| crystal | space group | method | remark | computed energy band gap [eV] | measured |
|---|---|---|---|---|---|
| PbB$_2$O$_3$F$_2$ | Pmn2$_1$ | r²SCAN+rVV10 | - | 5.47 | - |
| NaSi2BO6 | I-4 | HSE06 hybrid DFT | - | 7.54 | - |
| rubidium thallium chloride RbTlCl$_3$ | Fm-3m | HSE06 hybrid DFT | - | 1.42 | - |
| mercury bromide HgBr$_2$ | Pnma | HSE06 hybrid DFT | - | 3.11 | HgBr2 (Cmc21): band gap 3.6 eV |
| CuBr2 | C2/c | HSE06 hybrid DFT | - | 0.49 | - |
| rubidium gold oxide Rb$_3$AuO | Cmcm | r2SCAN meta-GGA | - | 0.67 | - |
| hexagonal Laves phase Fe$_2$Hf | - | DFT (PBE) | - | 0.00 | - |
| strontium aluminum oxide SrAl$_2$O$_4$ | R-3 | HSE06 hybrid DFT | - | 5.10 | SrAl2O4 (P21): optical gap 6.5 eV (onset of fundamental absorption in VUV spectra) |
| thorium rhodium germanide Th$_2$Rh$_3$Ge | P6$_3$/mmc | r2SCAN meta-GGA | - | 0.00 | - |
| lithium samarium sulfide LiSmS$_2$ | R-3m | HSE06 hybrid DFT | 4f levels left out | 2.54 | - |
| MnGe$_2$F$_6$ | P4$_2$/m | r²SCAN+U | - | 4.33 | - |
| lithium iron oxide Li$_2$FeO$_3$ | P-1 | r²SCAN+U | - | 1.09 | - |
| calcium indium bromide CaInBr$_3$ | Cmcm | HSE06 hybrid DFT | - | 3.75 | - |
| Pt$_2$PI | P-4m2 | HSE06 hybrid DFT | - | 0.17 | - |
| CsMnScTe3 | Cmcm | r²SCAN+rVV10 | - | 1.33 | - |
| rubidium sodium indium phosphide Rb$_2$NaInP$_2$ | Ibam | HSE06 hybrid DFT | - | 1.71 | - |